First-principles data

* NbNi2 [Fd-3m], +1.6% biaxial strain in the (001) plane: PBEsol DOS within ~0.2 eV of EF 1.675 states/eV per atom, elastic strain energy 5.629 meV atom⁻¹, average in-plane stress (σxx + σyy)/2 (tensile > 0) 4.798 GPa
* YCu2GeP [I4mm]: PBEsol DOS within ~0.2 eV of EF 0.448 states/eV per atom
* SnCdTeSe [P4/mmm, no. 123]: HSE06 DOS within ~0.2 eV of EF 0.130 states/eV per atom
* V2Sn [Cmcm, no. 63]: PBEsol DOS within ~0.2 eV of EF 0.892 states/eV per atom
* ScSi2 [C2/m, no. 12]: HSE06 DOS within ~0.2 eV of EF 0.305 states/eV per atom
* HfAu2 [I4/mmm, no. 139], pressurized to 9 GPa: r2SCAN DOS within ~0.2 eV of EF 0.452 states/eV per atom, mean Fermi speed 3.188 10⁵ m/s
* BaSrRhSn [R3m, no. 160]: LDA DOS within ~0.2 eV of EF 0.940 states/eV per atom, mean Fermi speed 3.311 10⁵ m/s
* SnTe3 [P4/nmm, no. 129]: MS2 (remark: doubtful) DOS within ~0.2 eV of EF 0.451 states/eV per atom
* Ag4In3 [I4/mmm, no. 139], pressurized to 5 GPa: SOGGA (remark: doubtful) DOS within ~0.2 eV of EF 0.263 states/eV per atom
* TiWCN [R3m, no. 160]: LAK DOS within ~0.2 eV of EF 0.308 states/eV per atom, mean Fermi speed 6.599 10⁵ m/s
* In2Se [C2/m, no. 12]: r2SCAN-L DOS within ~0.2 eV of EF 0.215 states/eV per atom
* MoGaOF2 [P4/mmm]: PBEsol DOS within ~0.2 eV of EF 0.601 states/eV per atom, spin polarization around the Fermi energy -15.26 %
* UBC [Cmcm, no. 63], biaxial ε∥ = +2.4%, (001) plane: r2SCAN+D3(BJ)+SOC DOS within ~0.2 eV of EF 1.487 states/eV per atom, elastic strain energy 19.31 meV atom⁻¹, average in-plane stress (σxx + σyy)/2 (tensile > 0) 10.47 GPa
* HfAuGeSi [P4/nmm], on the lattice of HfCuGeSi: OFR2 DOS within ~0.2 eV of EF 0.367 states/eV per atom
* MnCo2Ge [Fm-3m], +1% biaxial strain in the (111) plane: TM DOS within ~0.2 eV of EF 0.330 states/eV per atom, mean Fermi speed 4.909 10⁵ m/s, spin polarization around the Fermi energy 98.19 %, maximum spin magnetic moment on a single atom 3.034 μB; vs lab value: unstrained MnCo2Ge (Fm-3m): ordered moment 3.25 μB (for Mn, XMCD)
* ZrTe2 [R-3m, no. 166]: r2SCAN+D3(BJ) DOS within ~0.2 eV of EF 0.218 states/eV per atom, mean Fermi speed 4.319 10⁵ m/s, G_VRH 12.86 GPa, Hill-averaged Young's modulus 32.94 GPa, elastic stiffness c11 69.90 GPa, elastic stiffness c12 14.68 GPa
* Mo2Co5Ir [Amm2]: HSE03 DOS within ~0.2 eV of EF 0.524 states/eV per atom, spin polarization around the Fermi energy 13.09 %, maximum spin magnetic moment on a single atom 1.735 μB
* CoNi3Al2 [P4mm]: PBEsol DOS within ~0.2 eV of EF 1.027 states/eV per atom, spin polarization around the Fermi energy -34.77 %, maximum spin magnetic moment on a single atom 0.533 μB
* MnCoHfSi2 [I-4m2]: SOGGA DOS within ~0.2 eV of EF 0.756 states/eV per atom
* Ta3TiMo2Pt2 [I4mm, no. 107]: LDA DOS within ~0.2 eV of EF 0.764 states/eV per atom
* CV2 [P-3m1, no. 164]: HSE06 DOS within ~0.2 eV of EF 0.324 states/eV per atom, mean Fermi speed 2.788 10⁵ m/s
* MgGa6Al [P4/mmm, no. 123], pressurized to 10 GPa: LDA (VWN)+SOC DOS within ~0.2 eV of EF 0.346 states/eV per atom
* Ni3InSnS2 [R-3m, no. 166], biaxial ε∥ = +0.75%, (0001) plane: PBEsol DOS within ~0.2 eV of EF 0.503 states/eV per atom, elastic strain energy 0.868 meV atom⁻¹, average in-plane stress (σxx + σyy)/2 (tensile > 0) 1.162 GPa
* MoWIr4Al2 [P4/mmm, no. 123]: PBEsol DOS within ~0.2 eV of EF 0.294 states/eV per atom
* Ti3InO [Cmcm]: r2SCAN DOS within ~0.2 eV of EF 0.562 states/eV per atom
* PdIn6 [P4/mmm]: r2SCAN DOS within ~0.2 eV of EF 0.463 states/eV per atom
* MgCoIrSn [F-43m, no. 216]: PBEsol DOS within ~0.2 eV of EF 0.470 states/eV per atom, mean Fermi speed 3.966 10⁵ m/s, spin polarization around the Fermi energy 43.11 %, maximum spin magnetic moment on a single atom 0.373 μB, magnetocrystalline anisotropy K per atom (K > 0 for an easy axis) 0.000 meV atom⁻¹, volumetric magnetocrystalline anisotropy Kmc (positive for easy axis, negative for easy plane) 0.000 MJ/m³
* AuNiIn2 [P3m1, no. 156]: PBEsol DOS within ~0.2 eV of EF 0.487 states/eV per atom
* Ti2CoSb [P21/m]: PBEsol+SOC DOS within ~0.2 eV of EF 0.824 states/eV per atom
* AlAsS2 [P2/c, no. 13], pressurized to 1.5 GPa: PBEsol DOS within ~0.2 eV of EF 0.156 states/eV per atom
* Ni6IrCo [P4/mmm, no. 123]: WC DOS within ~0.2 eV of EF 1.588 states/eV per atom, spin polarization around the Fermi energy -57.77 %, maximum spin magnetic moment on a single atom 1.842 μB
* C15 NbCo2 [Fd-3m, no. 227], +3% strain applied along the [001] axis: LDA DOS within ~0.2 eV of EF 1.536 states/eV per atom, elastic strain energy 9.181 meV atom⁻¹, uniaxial stress (tension positive) 7.947 GPa